r2SCAN run on CaYIrGa (No. 38) finished: cell volume per atom = 23.2 Å3/atom
r2SCAN run on DyOsB4 (Pbam) finished: cell volume per atom = 10.2 Å3/atom
r2SCAN run on Sm₃Re₂O₉ (No. 2) finished: cell volume per atom = 12.9 Å3/atom [experiment: volume 12.95 Å³/atom (diffraction)]
r2SCAN run on CaRh₃ (No. 12) finished: cell volume per atom = 17.2 Å3/atom
r2SCAN run on La₂Fe₂Si₂C (No. 12) finished: cell volume per atom = 18.3 Å3/atom
r²SCAN+rVV10 run on YSCl (No. 59) finished: cell volume per atom = 26.5 Å3/atom
r2SCAN run on Cu₂(SeO₃)₂·H₂O (No. 14) finished: cell volume per atom = 11.9 Å3/atom [experiment: volume 11.85 Å³/atom (diffraction)]
r²SCAN+rVV10 run on Cs₃AgO₂ (No. 58) finished: cell volume per atom = 28.0 Å3/atom
r2SCAN run on Sr₂Ca₃Pd₂ (No. 12) finished: cell volume per atom = 32.7 Å3/atom
r²SCAN+rVV10 run on Rb6CaCl8 (R-3) finished: cell volume per atom = 32.4 Å3/atom
r²SCAN+rVV10 run on RbCdSb (No. 194) finished: cell volume per atom = 36.3 Å3/atom
r2SCAN run on MgTi₄Rh₅ (No. 123) finished: cell volume per atom = 14.8 Å3/atom
r2SCAN run on SrMg₂Au₄Al (No. 166) finished: cell volume per atom = 20.7 Å3/atom
r2SCAN run on FeRh₉Zn₂ (No. 123) finished: cell volume per atom = 13.6 Å3/atom
r²SCAN+U+rVV10 run on NaMnPuCl6 (P-31c) finished: cell volume per atom = 26.0 Å3/atom
r2SCAN run on MgPtGa (No. 194) finished: cell volume per atom = 16.2 Å3/atom